Simulation summary

SevenNet-0 (machine-learned potential) run on Ti3Si3Mo2Ru4 (I4/mmm) finished: volume = 13.9 Å³ per atom
PBEsol+D3(BJ) run on ordered InTe0.5Se0.5 (P1, no. 1) (remark: doubtful: it relaxed to a cell whose proportions differ from the given one's by over 8%) finished: volume = 26.9 Å³ per atom
DFT (PBEsol) run on In2SrSe4 (I422, no. 97) finished: volume = 28.3 Å³ per atom
PET-OMat-S (machine-learned potential) run on ZrCaK2S4 (P2/m, no. 10) finished: volume = 25.2 Å³ per atom
DFT (r2SCAN) run on ordered Ba1.5Sr0.5AuO2Br (Cm, no. 8) finished: volume = 26.1 Å³ per atom
rigid-ion Morse (force field) run on orthorhombic perovskite strontium zirconium trioxide (Pnma, no. 62), under biaxial strain of +2% in the (001) plane finished: volume = 14.4 Å³ per atom [experiment: unstrained SrZrO3 (Pnma): volume 13.79 Å³/atom (diffraction)]
vdW-DF-cx+U run on Zn2CuBS4 (I-4, no. 82) finished: volume = 16.2 Å³ per atom
hybrid DFT (HSE06) run on K2CaCdSb2 (P-4m2) finished: volume = 35.0 Å³ per atom